With PET-OMat-S (machine-learned potential), we obtain for trigonal CaZn2P2 (space group P-3m1, No. 164) (under biaxial strain of -1.5% in the (0001) plane) a mean atomic volume of 19 Å^3/atom. Measurements on unstrained CaZn2P2 (P-3m1) find a volume of 19.31 Å³/atom (diffraction).